Simulation summary

| crystal | space group | system | theory | remark | result | experiment |
|---|---|---|---|---|---|---|
| C1 Ge1 Si2 (11-20) surface | R3m, No. 160 | slab thickness = 7.1 Å | PBEsol+D3(BJ) | - | computed Eg 0.00 eV | - |
| LaLuAl2O6 | I-42m | - | DFT (PBE) | doubtful: the cell and its end members may not have kept one structure | alloy formation enthalpy from the I4/mcm parent compounds LaAlO3 and LuAlO3 9.643 meV atom⁻¹ | - |
| B2 Ru3 Y1 | P6/mmm, No. 191 | neutral missing B atom, supercell size: 36 atoms | DFT (r2SCAN) | - | DOS near EF (about ±0.4 eV) 0.707 states/eV per atom | - |
| Ba1 Si2 (11-20) surface | P6/mmm, No. 191 | slab thickness = 12.3 Å | DFT (PBE) | - | work function φ 3.04 eV | - |
| As2 Ca1 Co2 | - | thin film exposing the (101) face, ca. 7 Å thick, in the ordered crystal's own setting | DFT (PBEsol) | - | net spin moment 0.00 μB per atom | - |
| Pb1 S1 Se1 Sn1 (11-20) surface | R3m, No. 160 | slab thickness = 6.3 Å | HSE06@PBE | - | computed Eg (direct) 1.068 eV | - |
| Al1 Ni1 (0 0 1) surface | Pmmn, No. 59 | slab thickness = 10.2 Å | DFT (r2SCAN) | - | work function φ 3.87 eV | Al1 Ni1 (CsCl structure (B2), Pm-3m): work function 4.81 eV ((110) face, photoemission low-energy cutoff) |
| monoclinic InSe | C2/m | sheet, 3 layers | PBE+D3(BJ) | - | electron affinity χ 4.12 eV | InSe (layered, R3m): electron affinity 4.45 eV (few layers) |